* CeNb2C3 (P-3m1): DFT-r2SCAN E_f -0.54 eV atom⁻¹
* K₂ZnZrSe₃S (Pm, #6): r²SCAN+rVV10 E_f -1.42 eV atom⁻¹
* CsDyO₂ (P6₃/mmc, #194): DFT-HSE06 E_f -2.69 eV atom⁻¹
* Ti₉Ta₇N₂₄ (R3̄, #148): DFT-r2SCAN E_f -1.40 eV atom⁻¹
* L12 LaSn3 (Pm-3m): DFT-r2SCAN E_f -0.55 eV atom⁻¹ [expt.: formation enthalpy -60.6 kcal/mol, or -0.657 eV/atom (AuCu3 type)]
* MnAs₂ (Pa3̄, #205): DFT-r2SCAN E_f -0.25 eV atom⁻¹
* RaHfSe₃ (Pnma, #62): DFT-r2SCAN E_f -1.89 eV atom⁻¹
* Ni₃Zn₂Si (P4/mmm, #123): DFT-r2SCAN E_f -0.34 eV atom⁻¹
* Ni2Cu3Bi (P4/nmm): DFT-r2SCAN E_f 0.06 eV atom⁻¹
* Sr₂Bi₃FeO₁₂ (P3̄1m, #162): DFT-HSE06 E_f -1.32 eV atom⁻¹
* Ge2Se3 (P-31m): DFT-HSE06 E_f -0.29 eV atom⁻¹
* Ta2Ru3Zn2 (I4/mmm): DFT-r2SCAN E_f -0.41 eV atom⁻¹
* Gd₂GaHf₃N₃ (Cmcm, #63): DFT-r2SCAN E_f -1.46 eV atom⁻¹
* LuIn₃O₆ (Ia3̄, #206): DFT-r2SCAN E_f -2.32 eV atom⁻¹
* K2Ba4C12H7 (P-3m1): r²SCAN+rVV10 E_f -0.32 eV atom⁻¹
* Mg2Ta2Mo3N8 (Cmc21): DFT-PBEsol E_f -1.05 eV atom⁻¹
* Mg₆AuCd₆Sn₁₂P₂₃ (P1, #1): HSEsol E_f -0.23 eV atom⁻¹
* Cd₇InP₁₆ (P1, #1): r²SCANh E_f -0.18 eV atom⁻¹
* Pr9In2As8 (R-3m): r²SCAN+rVV10 E_f -1.57 eV atom⁻¹
* GeS2 (Pm): r²SCAN+rVV10 E_f -0.34 eV atom⁻¹ [expt.: GeS2 (P21/c): formation enthalpy -125 kJ/mol (at 298 K, by fluorine bomb calorimetry)]
* Co2Pd2Pt (Cmcm): DFT-r2SCAN E_f -0.05 eV atom⁻¹
* Nb₂O₃ (niobium(III) oxide) (C2/c, #15): DFT-r2SCAN E_f -2.55 eV atom⁻¹
* Ta₃OsSi₃ (Cmcm, #63): DFT-r2SCAN E_f -0.49 eV atom⁻¹
* La₁₅Pt₄₄B₁₆ (I4mm, #107): DFT-r2SCAN E_f -0.95 eV atom⁻¹